Simulation summary

| crystal | space group | experiment | method | atomic volume [Å^3/atom] |
|---|---|---|---|---|
| intermetallic HoGa₃ | P6₃/mmc, No. 194 | HoGa3 (Pm-3m): volume 18.99 Å³/atom (diffraction) | r2SCAN | 18.7 |
| Tl2PbBi | P4mm | - | PBEsol | 30.0 |
| intermetallic RuGa₃ | P4₂/mnm, No. 136 | volume 17.56 Å³/atom (diffraction) | r2SCAN+rVV10 | 17.4 |
| Ba₃Al₂Ge₃ (barium aluminum germanide) | Cmcm, No. 63 | - | r2SCAN | 29.0 |
| InSbSe | Pbam, No. 55 | - | r2SCANh | 31.8 |
| Zr₆C₂N | P-3m1, No. 164 | - | r2SCAN | 17.1 |
| Ca₇Co₆O₁₉ (calcium cobalt oxide) | P1, No. 1 | - | r2SCAN | 10.9 |
| HfTi₃N (hafnium titanium nitride) | C2/m, No. 12 | - | r2SCAN | 15.8 |
| Sc₂SnO (scandium tin oxide) | P6₃/mmc, No. 194 | - | r2SCAN+rVV10 | 16.5 |
| lithium chromium titanate (LiCrTiO₄) | P4₃22, No. 95 | - | r2SCAN+U | 10.3 |
| NdZr15O32 | P1 | - | PBEsol | 11.9 |
| ordered AlAs₀.₅P₀.₅ | P-4m2, No. 115 | - | r2SCAN | 21.7 |
| Na₂Sn₃O₇ (sodium tin oxide) | Pnma, No. 62 | - | r2SCAN | 12.7 |
| AgTa2Te4 | Pm | - | r2SCAN+rVV10 | 25.7 |
| intermetallic YCu₃AgBe | R3m, No. 160 | - | r2SCAN | 14.3 |
| BaNbMo₂Te₃ (barium niobium molybdenum telluride) | P2₁/m, No. 11 | - | r2SCAN | 27.2 |